DFT results

| formula | space group | case | theory | result | lab value |
|---|---|---|---|---|---|
| orthorhombic NiGe | Pnma | (111) surface, no spin | r²SCAN | workfunction 4.66 eV | - |
| rhombohedral MnTi₃Se₆ | R3̄ | - | r2SCAN+rVV10 | bulk elastic modulus 54 GPa | - |
| monoclinic RbBaSiO₃(OH) | P2₁ | - | HSE | calculated band-gap energy 5.56 eV | - |
| LiFeO2 | Pna21 | transition: Néel | HSE06 fit to orders | Néel temperature in the mean-field approximation from a fit to HSE06 energies of magnetic configurations 981 K; Curie–Weiss temperature Θ_CW from a spin-model fit to HSE06 energies of magnetic orders -1002 K; magnon bandwidth from HSE06 energy mapping 102 meV; spin-wave velocity (HSE06, total-energy mapping) 31.3 km s⁻¹ | - |
| orthorhombic RaSbO₂I | Cmcm | - | HSE | calculated band-gap energy 3.42 eV | - |
| La4GaTe3 | P2/c | - | r2SCAN+rVV10 | magnetization M 0.00 Bohr magnetons per atom | - |
| tetragonal K₂NiO₂ | I4/mmm | - | r2SCAN+U | ΔH_f -1.29 eV atom⁻¹ | - |
| K2LiSb | Cmcm | - | r2SCAN+rVV10 | ρ 2.46 g/cm³; energy above the convex hull of competing phases 7 meV/atom; crystal binding energy relative to isolated atoms 2.18 eV atom⁻¹ | - |
| tetragonal Ta₂Be | I4/mcm | (100) surface | r²SCAN | workfunction 4.11 eV | - |
| LuFe2 | P63/mmc | - | r²SCAN | bulk elastic modulus 97 GPa | - |
| cubic Ca₃MnZr₄F₂₄ | Pm3̄m | - | PET-OMat corrected by r2SCAN, by classical dynamics | average linear thermal expansion coefficient from 300 to 800 K 1.0 ppm/°C | - |
| tetragonal CuIn₃P₂S₂ | P4̄m2 | - | r²SCAN | cell volume per atom 23.5 A^3/atom | - |
| Ba3Ga4 | Immm | - | the RPA on formation and cohesion (on r2SCAN's orbitals) | RPA cohesive energy 2.78 eV atom⁻¹; RPA formation energy -0.455 eV atom⁻¹ | - |
| Ni4TiGeO8 | F-43m | - | HSE | ΔH_f -1.94 eV atom⁻¹ | - |
| monoclinic Hf₂TiN₂ | C2/m | - | r²SCAN | bulk elastic modulus 218 GPa | - |
| trigonal Sc₃Co₈Sn | P3m1 | non-spin-polarized | r²SCAN | ΔH_f -0.05 eV atom⁻¹ | - |
| SrBr2 | Pnma | - | the RPA on formation and cohesion (on r2SCAN's orbitals) | RPA formation energy -2.44 eV atom⁻¹; RPA cohesive energy 3.73 eV atom⁻¹ | SrBr2 (P4/n): formation enthalpy -717.6 kJ/mol (298 K), cohesive energy 271.8 kcal/mol (298 K) |
| scheelite-type ScVO₄ | I4₁/a | - | r²SCAN | cell volume per atom 10.4 A^3/atom | ScVO4 (I41/amd): volume 11.79 Å³/atom (296 K, diffraction) |
| orthorhombic RuIrO₄ | Cmmm | - | r²SCAN | ΔH_f -1.08 eV atom⁻¹ | - |
| orthorhombic CaLaNi | Pnma | double counting: fixed, bands: r2scan, kelvin: 600 | r2SCAN+DMFT at 600 K with a fixed double counting, paramagnetic | gap in the paramagnetic DMFT spectral function 0.0 eV; DMFT mass enhancement 1.04; largest long-lived local moment of the paramagnet along a single axis from dynamical mean-field theory 0.04 Bohr magnetons; maximum DMFT instantaneous local moment √⟨m_z²⟩ 0.95 Bohr magnetons | - |
| monoclinic Ba₃Mo₂O₈ | C2/c | - | HSE | calculated band-gap energy 2.05 eV | - |
| tetragonal Ti₅RhSb₂ | I4/mcm | - | r2SCAN+DMFT at 600 K with a fixed double counting, paramagnetic | gap in the paramagnetic DMFT spectral function 0.0 eV; DMFT mass enhancement 1.24; instantaneous local moment from dynamical mean-field theory 1.654 Bohr magnetons; long-lived local magnetic moment (DMFT) 0.24 Bohr magnetons | - |
| tetragonal MnFeAl₄ | P4/mmm | - | r2SCAN+DMFT at 600 K with a fixed double counting | share of the density of states projected onto magnetic ions at the poorer gap edge in dynamical mean-field theory (0 if there is no gap or a wide band sets it) 0.00 % | - |
| monoclinic Ca₂(CN₂)I₂ | C2/m | - | r2SCAN+rVV10 | calculated band-gap energy 4.29 eV | - |